Simulation summary

At the DFT-PBE level, RuTe2 (space group Pa-3) shows a computed band gap E_g of 0.09 eV. When it is measured, the band gap is 0.39 eV (single crystal, optical absorption).
According to DFT-PBE, Sm₂Rh₁₁ (space group No. 164) (remark: 4f levels left out) has a computed band gap E_g of 0.00 eV.
According to DFT (r2SCAN), DyFeGe₂ (space group No. 11) (remark: 4f levels left out) has a computed band gap E_g of 0.00 eV.
At the r2SCANh level, MgZnBe₂Se₄ (space group No. 82) shows a computed band gap E_g of 3.75 eV.
According to rev-vdW-DF2, H₃Cl₃O₂ (space group No. 8) has a computed band gap E_g of 2.33 eV.
According to HSE06+D3, beryllium bromide (BeBr₂) (space group No. 26) has a computed band gap E_g of 5.85 eV.
At the hybrid DFT (HSE06) level, Si6BiAs3 (space group P-3m1) shows a computed band gap E_g of 0.00 eV.
According to hybrid DFT (HSE06), SrPbO₂ (space group No. 9) has a computed band gap E_g of 2.37 eV.
According to HSE06+D3, Na₂LiAuO₂ (space group No. 72) has a computed band gap E_g of 2.03 eV.
According to hybrid DFT (HSE06), Li₄BiS₂Cl₃ (space group No. 166) has a computed band gap E_g of 2.48 eV.
At the DFT-PBE level, CuSe₂S₇ (space group No. 5) (no spin) shows a computed band gap E_g of 1.16 eV.
At the DFT-PBE level, MgTiN2 (space group Pnma) shows a computed band gap E_g of 0.65 eV.
According to hybrid DFT (HSE06), Sr₂PtH₂ (space group No. 139) has a computed band gap E_g of 0.48 eV.
According to r2SCAN0, Cs₇Rb(PF₆)₈ (space group No. 148) has a computed band gap E_g of 11.49 eV.
According to hybrid DFT (HSE06), Rb₂AgAuTe₂ (space group No. 10) has a computed band gap E_g of 1.83 eV.
At the r2SCANh level, LiYS₂ (space group No. 141) shows a computed band gap E_g of 3.01 eV.
According to hybrid DFT (HSE06), CsGeBr3 (space group Ama2) has a computed band gap E_g of 4.16 eV.
According to DD-r2SCANH with spin-orbit coupling, Ac₂TeI₄ (space group No. 12) has a computed band gap E_g of 2.62 eV.
At the DFT (r2SCAN) level, Na2SnS3 (space group C2/m) shows a computed band gap E_g of 2.09 eV.
According to r2SCAN+rVV10, Na2PbCl4 (space group I4/mmm) has a computed band gap E_g of 2.99 eV.
At the DFT-PBE level, ordered Ba₀.₅Sr₀.₅Te (space group No. 194) shows a computed band gap E_g of 1.54 eV.
According to HSE06+D3, CsBiSc₂Se₆ (space group No. 8) has a computed band gap E_g of 1.73 eV.
At the DFT (r2SCAN) level, CoNiB₂ (space group No. 26) shows a computed band gap E_g of 0.00 eV.
At the DFT (r2SCAN) level, YIr3 (space group R-3m) shows a computed band gap E_g of 0.00 eV. When it is measured, the band gap is 0 eV (a metal, no gap).